AlCuGa2La (I-4m2); LDA; volume: 18.2 Å³ per atom
Ti4WNi3 (P4/mmm); r2SCAN; volume: 14.0 Å³ per atom
4H-Cu; PET-OMAD-S (machine-learned potential); volume: 11.3 Å³ per atom; vs expt.: Cu (Fm-3m): volume = 11.60 Å³/atom (diffraction)
ZrNb5 (Cmmm); r2SCAN; volume: 18.7 Å³ per atom
MgOSr3 (Pm-3m); SevenNet-l3i5 (machine-learned potential); volume: 31.1 Å³ per atom
LiRuZn2 (Fm-3m); r2SCAN; volume: 13.2 Å³ per atom
CdHg2Te6Zn3 (Pmm2); PBEsol; volume: 31.0 Å³ per atom
K3SSc3Se2Te3 (Cm); PBEsol; volume: 27.6 Å³ per atom
PdY (Cmcm), ε_[010] = -2.4%, uniaxial; MEAM (force field); volume: 21.4 Å³ per atom
AuK (Fm-3m); LDA; volume: 32.5 Å³ per atom
HfMgN2 (R-3m), ε_[0001] = -1.5%, uniaxial; LDA; volume: 10.7 Å³ per atom
Ir2RhV (P4/mmm), +1% equibiaxial strain in (110); BEEF-vdW; volume: 14.3 Å³ per atom